First-principles data

rhombohedral Cd₂AsI (R3m) was studied in PBE+D3(BJ), where its formation energy per atom equals -0.28 eV/atom.
cubic Ni₅Ti (F4̄3m) was studied in GGA-PBE (remark: doubtful: it includes the strain energy of another functional's geometry), where its formation energy per atom equals -0.19 eV/atom.
Ba3ZrHf2O9 (P4/mmm) was studied in GGA-PBEsol, where its formation energy per atom equals -3.41 eV/atom.
SnZrO3 (P4mm) was studied in r²SCAN, where its formation energy per atom equals -2.64 eV/atom.
monoclinic Mg₃SiGe₂N₆ (C2/m) was studied in DFT-LDA, where its formation energy per atom equals -0.86 eV/atom.
Within GGA-PBEsol, tetragonal Rb₂Ge₂Cl₃Br₃ (P4̄m2) is found to have a formation energy per atom of -1.27 eV/atom.
Within LAK, LuTaO4 (P2/c) (remark: doubtful: it includes the strain energy of another functional's geometry) is found to have a formation energy per atom of -3.69 eV/atom.
cubic SbNa₃ was studied in GGA-PBE, where its formation energy per atom equals -0.42 eV/atom. Experiment gives SbNa3 (Na3Bi type, P63/mmc) a formation enthalpy of -47.2 kcal/mol (298 K).
Within PBE+D3(BJ)+SOC, tetragonal BiMg₂ (I4/mmm) (remark: doubtful: it includes the strain energy of another functional's geometry) is found to have a formation energy per atom of -0.04 eV/atom.
orthorhombic Cd₂Cs₂Cl₃Br₃ (Pmm2) was studied in PET-MAD-S 1.6+D3(BJ) (machine-learned potential), where its formation energy per atom equals -1.75 eV/atom.
PbZnSSe (R3m) was studied in DFT-LDA (remark: doubtful: it includes the strain energy of another functional's geometry), where its formation energy per atom equals -0.52 eV/atom.
orthorhombic SnTi₂Ba₃O₉ (Cmmm) was studied in WC, where its formation energy per atom equals -3.11 eV/atom.
Within LAK, rhombohedral In₂TeS (R3̄m) (remark: doubtful: it includes the strain energy of another functional's geometry) is found to have a formation energy per atom of -0.41 eV/atom.
trigonal HfWSe₄ (P3m1) was studied in PET-OMat-S (machine-learned potential) (remark: doubtful: it includes the strain energy of another functional's geometry), where its formation energy per atom equals -0.73 eV/atom.
orthorhombic SnMgSe₂ (Pmn2₁) was studied in PET-OMat-S (machine-learned potential) (remark: doubtful: the cell's symmetry or starting geometry may have kept it from a lower structure), where its formation energy per atom equals -0.73 eV/atom.
Within PET-OMAD-S (machine-learned potential), monoclinic Ga₂In₄N₃As₃ (Cm) is found to have a formation energy per atom of -0.02 eV/atom.
hexagonal NiCoPd₂Ge₂ (P6̄m2) was studied in r²SCAN (remark: doubtful: it includes the strain energy of another functional's geometry), where its formation energy per atom equals -0.19 eV/atom.
Within SCAN, rhombohedral GaBSb₂ (R3m) (remark: doubtful: it includes the strain energy of another functional's geometry) is found to have a formation energy per atom of 0.28 eV/atom.
Within MACE-MPA-0 (machine-learned potential), trigonal Al₂Ta₃Ti₃C₄ (P3m1) is found to have a formation energy per atom of -0.74 eV/atom.
Within PW91, monoclinic ruthenium tetraphosphide (remark: doubtful: it includes the strain energy of another functional's geometry) is found to have a formation energy per atom of -0.45 eV/atom.
tetragonal Ti₄ZrN₅ (I4/m) was studied in revPBE (remark: doubtful: it includes the strain energy of another functional's geometry), where its formation energy per atom equals -1.74 eV/atom.
tetragonal VLaLiO₄ (P4/nmm) (ferromagnetically ordered) was studied in GGA-PBE, where its formation energy per atom equals -2.72 eV/atom.
Within RPBE, hexagonal BiSc₆Sb (P6̄m2) is found to have a formation energy per atom of -0.39 eV/atom.
Within r²SCAN, rhombohedral Sn₃HfS₈ (R3̄m) (remark: doubtful: it includes the strain energy of another functional's geometry) is found to have a formation energy per atom of -0.79 eV/atom.
Within WC, MoWO5 (I4mm) is found to have a formation energy per atom of -1.98 eV/atom.
W4BSe (I-4m2) was studied in GGA-PBEsol (remark: doubtful: it includes the strain energy of another functional's geometry), where its formation energy per atom equals 0.82 eV/atom.
Within PET-OMat-S (machine-learned potential), tetragonal Ta₂MgCaN₄ (I4̄m2) is found to have a formation energy per atom of -1.07 eV/atom.
Within PET-OMat-S (machine-learned potential), hexagonal molybdenum mononitride (MoN) (P6₃mc) is found to have a formation energy per atom of -0.27 eV/atom. Measurements on MoN (phase not stated) find a formation enthalpy of -70 kJ/mol.
rhombohedral lanthanum ferrite (ferromagnetically ordered) was studied in SCAN (remark: doubtful), where its formation energy per atom equals -2.81 eV/atom. As measured, LaFeO3 (Pnma) has a formation enthalpy of -1351 kJ/mol (compiled experimental thermochemistry).
trigonal ZrW₂C₃ (P3̄m1) was studied in GGA-PBEsol, where its formation energy per atom equals -0.24 eV/atom.
CdZnSeTe (P3m1) was studied in WC, where its formation energy per atom equals -0.42 eV/atom.
tetragonal ZnSn₂O₃ (P4/nmm) was studied in MACE-MPA-0 (machine-learned potential) (remark: doubtful: it includes the strain energy of another functional's geometry), where its formation energy per atom equals -1.34 eV/atom.